Computed values

Br₄CaI₂Th (space group No. 5); rev-vdW-DF2 (remark: doubtful: it includes the strain energy of another functional's geometry); ΔE_f: -2.0 eV/atom
Sc2HfInC (space group P4/mmm); HISS+SOC; calculated electronic band gap: 0.0 eV
CaGaAlS4 (space group P4/nbm); GGA-PBEsol; atomic volume: 21 Å³ per atom
C₅TiW₄ (space group No. 187); GGA-PBEsol; elastic stiffness coefficient c33: 873.3 GPa; elastic stiffness coefficient c44: 180.2 GPa; ν_H: 0.252; polycrystalline longitudinal sound velocity: 6.917 km s⁻¹; isotropic aggregate V_S: 3.982 km s⁻¹; Debye temperature from elastic wave velocities: 604.8 K
CdPbSe₃Sn (space group No. 156); GGA-PBEsol; atomic volume: 26 Å³ per atom
AlGeW₄ (space group No. 97); PET-OMAD-S (machine-learned potential); bulk modulus B: 250 GPa
PdS₃Si (space group No. 12); r²SCAN+rVV10; atomic volume: 21 Å³ per atom
Cd₂S₃Zn (space group No. 36); GGA-PBEsol; ΔE_f: -0.7 eV/atom
LaPtGa2Al (space group Imm2); SevenNet-l3i5 (machine-learned potential) (remark: without LO-TO splitting); ω_max(Γ): 305 1/cm
V (space group Im-3m), started as R-3m; GGA-PBEsol; elastic stiffness coefficient c44: 20.53 GPa; structural energy difference ΔE relative to the bcc phase: 0.95 meV/atom; ν_H: 0.416; polycrystalline longitudinal sound velocity: 6.123 km s⁻¹; isotropic aggregate V_S: 2.320 km s⁻¹; Debye temperature from elastic wave velocities: 333.6 K; vs experiment: C44 = 43 GPa (bcc, single crystal, 300 K, adiabatic), Poisson's ratio = 0.365 (isotropic), longitudinal speed of sound = 6000 m/s (bcc), transverse speed of sound = 2.8 km/s (isotropic average of ultrasonic elastic constants of Katahara et al.), Debye temperature = 380 K (bcc, calorimetric)
scheelite LuNbO₄ (space group No. 88), +1% isotropic strain within the (001) plane; r2SCAN meta-GGA; wavenumber of the lowest-lying optical phonon at the Brillouin zone centre (negative if imaginary): 110.3 1/cm; ε_∞ (isotropic average): 4.567; orientationally averaged refractive index in the long-wavelength limit: 2.137; double refraction (n_e − n_o): -0.086
P₂W (space group No. 12), uniaxially strained by +3% along [100], zero transverse strain; GGA-PBEsol; wavenumber of the lowest-lying optical phonon at the Brillouin zone centre (negative if imaginary): 126.5 1/cm